{"formula": "MgTi2C", "sg": "R3m", "xc": "PET-OMAD-S (machine-learned potential)", "G_Hill [GPa]": 56.35, "aggregate Young's modulus Y (VRH) [GPa]": 139.8, "c11 [GPa]": 222.4, "c12 [GPa]": 61.63, "c13 [GPa]": 29.50, "c33 [GPa]": 146.6}
{"formula": "Hf2NiCu3Ga2", "sg": "P3m1", "xc": "MACE-MPA-0 (machine-learned potential)", "cell volume per atom [Å3/atom]": 15.0}
{"formula": "Cu5S4", "sg": "I-42m", "case": "neutral copper vacancy (site 1 of 3), supercell of 36 atoms", "xc": "PBEsol", "average outward breathing displacement of the defect's nearest neighbours [angstrom]": -0.053, "maximum host-atom displacement Δr_max [angstrom]": 0.096}
{"formula": "Ga3PAs2", "sg": "C2", "case": "(100) face, 5.9 Å thick", "xc": "vdW-DF-cx", "ionization energy [eV]": 5.03}
{"formula": "Fr2Li2ZnHgSe4", "sg": "C222", "xc": "PBEsol", "theoretical density [g/cm3]": 6.430, "mean nearest-neighbour distance [angstrom]": 2.771, "cell length a [angstrom]": 6.055, "cell parameter along the b axis [angstrom]": 14.69, "unit cell dimension c [angstrom]": 6.048, "mean separation ⟨d⟩ between mercury and its 4 closest neighbors [angstrom]": 2.704}
{"formula": "TaPt", "sg": "P4/mmm", "case": "(101) surface, 9.2 Å film", "xc": "PBEsol", "computed VBM–CBM gap [eV]": 0.00, "experimental value": "bulk TaPt (phase not stated): band gap 0 eV (a metal, no gap)"}
{"formula": "LaZrTe3", "sg": "C2/m", "case": "W substituting for Zr, 1 in 6", "xc": "r²SCAN", "ΔE_sub [eV]": 3.16}
{"formula": "ScAg8", "sg": "I4/mmm", "case": "neutral silver vacancy (next to 11 Ag and 1 Sc), supercell of 27 atoms", "xc": "PBEsol", "electronic DOS in a window of about ±0.4 eV centered on the Fermi energy [states/eV per atom]": 0.477}
{"formula": "ilmenite-type sodium manganese trichloride", "case": "neutral sodium vacancy, vs. pure elements, 30 atoms/cell", "xc": "PBEsol", "formation energy E_f [eV]": 3.05}
{"formula": "Cs2CaMnF6", "sg": "Fm-3m", "case": "neutral calcium-on-cesium antisite defect, vs. pure elements, 30 atoms/cell", "xc": "r²SCAN", "formation energy E_f [eV]": 1.34}
{"formula": "La5TlSeS3", "sg": "Cm", "xc": "r²SCAN", "mean separation ⟨d⟩ between selenium and its 6 closest neighbors [angstrom]": 3.061, "mean separation ⟨d⟩ between sulfur and its 6 closest neighbors [angstrom]": 3.013}
{"formula": "CaCu2Si", "sg": "P63/mmc", "xc": "PBEsol", "c33 [GPa]": 104.7, "c44 [GPa]": 22.46, "isotropic Poisson ratio (VRH)": 0.255, "aggregate compressional wave velocity V_P [km/s]": 5.301, "transverse acoustic velocity v_T in polycrystalline form [km/s]": 3.040, "θ_D^el [K]": 388.1}
{"formula": "SrTiNiAs2", "sg": "I-4m2", "case": "(100) face, 5.9 Å thick", "xc": "HSE06", "net magnetic moment μ [μ_B/atom]": 0.25}
{"formula": "SrCuO2", "sg": "Cmcm", "xc": "HSE06", "computed VBM–CBM gap [eV]": 0.00, "experimental value": "optical gap 1.42 eV (roughly, for light polarised along the Cu–O chains, at 300 K, by optical absorption and photoreflectance, on a single crystal)"}
{"formula": "Mg4Sn3Ge3O16", "sg": "P3m1", "case": "neutral magnesium vacancy (site 2 of 4), supercell of 26 atoms", "xc": "PBEsol", "computed width of the largest electronic gap close to E_F [eV]": 1.999, "computed ε(lowest unoccupied) − ε(highest occupied) [eV]": 0.000}
{"formula": "CsRbAu2O2", "sg": "Immm", "xc": "r²SCAN", "remark": "doubtful", "hole effective mass m_h* harmonically averaged over directions [m_e]": 5.326}